First-principles data

We ran HSE06 on chalcopyrite BeGeP2 and found that its theoretical band gap is 1.61 eV.
We ran DD-r²SCANH with spin-orbit coupling on As15Br15S16Te2 (P1, triclinic) and found that its theoretical band gap is 1.30 eV.
We ran HSE06 on the lead bismuth sulfide PbBi2S4 (R-3m, rhombohedral) and found that its theoretical band gap is 1.34 eV.
When perovskite O3TiY is calculated with r²SCAN, the theoretical band gap is 0.13 eV. Experiment gives it a band gap of 1.0 eV (orthorhombic perovskite, Mott gap).
When the lithium magnesium nickel oxide Li2MgNi3O8 (P6_3mc, hexagonal) is calculated with r²SCAN, the theoretical band gap is 1.07 eV.
We ran HSE06 on Ba5MgMo2O15Sc2 (Immm, orthorhombic) and found that its theoretical band gap is 3.09 eV.
We ran r²SCAN+rVV10 on Bi2CrO14V2W (P-1, triclinic) and found that its theoretical band gap is 1.52 eV.
When the calcium magnesium tungsten nitride CaMgW2N4 (P-3m1, trigonal) is calculated with HSE06, the theoretical band gap is 1.12 eV.
We ran HSE06 on bismuth(V) fluoride (Pnma, orthorhombic) and found that its theoretical band gap is 4.16 eV.
We ran DD-r²SCANH with spin-orbit coupling on CdGeNa2O4 (Pc, monoclinic) and found that its theoretical band gap is 5.64 eV.
When HoPSe4 (P-1, triclinic) is calculated with HSE06 (remark: 4f levels left out), the theoretical band gap is 1.97 eV.
When MgAl2O4 spinel (Fd-3m) is calculated with evGW0, the theoretical band gap is 9.10 eV.
When rock salt magnesium monoxide is calculated with r²SCAN+U, the theoretical band gap is 5.68 eV. As measured, it has a band gap of 7.8 eV (direct).
We ran an optimally tuned hybrid with spin-orbit coupling on BiI2Li4SbSr2 (R3m, rhombohedral) and found that its theoretical band gap is 1.41 eV.
When RbCdBr3 (Pnma) is calculated with r²SCAN+rVV10, the theoretical band gap is 3.47 eV.
When the beryllium hafnium oxide BeHfO3 (Pnma, orthorhombic) is calculated with HSE06, the theoretical band gap is 6.10 eV.
We ran r²SCANh on Sr2PaN3 (C2/m) and found that its theoretical band gap is 2.31 eV.
When Rb6Ta5V5O28 (Cm) is calculated with r²SCAN, the theoretical band gap is 2.31 eV.
When As8O48Pr23Tl (P1, triclinic) is calculated with HSE06 (remark: 4f levels left out), the theoretical band gap is 3.55 eV.
We ran HSE06 on La2O6SbTl (P2_1/c, monoclinic) and found that its theoretical band gap is 4.08 eV.
We ran r²SCAN on the magnesium platinum boride Mg2Pt6B (Fm-3m, cubic) and found that its theoretical band gap is 0.00 eV.
We ran HSE06 on bismuth thioiodide (P-3m1, trigonal) and found that its theoretical band gap is 2.07 eV. Experiment gives BiSI (Pnma) a band gap of 1.63 eV (band-edge photoluminescence peak at room temperature).
We ran HSE06 on Ag2CrO4 (Pnma) and found that its theoretical band gap is 2.48 eV. Measurements on it find a band gap of 1.75 eV.
When lead monosulfide (R-3m, rhombohedral) is calculated with HSE06, the theoretical band gap is 0.50 eV. Experiment gives PbS (Fm-3m) a band gap of 0.42 eV (300 K).
We ran r²SCAN+rVV10 on As2Ga3Sb (Imm2, orthorhombic) and found that its theoretical band gap is 0.57 eV.
We ran r²SCAN on B2O5Tl2Zn (P1, triclinic) and found that its theoretical band gap is 3.17 eV.
When BiCa2O6Sb (R3, rhombohedral) is calculated with HSE06, the theoretical band gap is 3.99 eV.
We ran HSE06 on the potassium tin oxide K2SnO2 (P-1, triclinic) and found that its theoretical band gap is 2.24 eV.
When CuP5SiZn (I-4, tetragonal) is calculated with DD-r²SCANH with spin-orbit coupling, the theoretical band gap is 1.29 eV.
When LaBi2CuO4Br2 (I-4m2) is calculated with HSE06, the theoretical band gap is 1.70 eV.
We ran r²SCAN on WNiB (Pnma) and found that its theoretical band gap is 0.00 eV.
We ran r²SCAN on Hf3Ti5Al intermetallic (P-62c, hexagonal) and found that its theoretical band gap is 0.00 eV.